Benchmark for Ca3Cu3(AsO4)4 (P21/c)

### Volume
| source | value | notes |
|---|---|---|
| expt. | 12.87 Å³/atom | diffraction |
| r²SCAN | 13.2 Å³/atom | calculated |
| r2SCAN+U | 13.25 Å³/atom | calculated |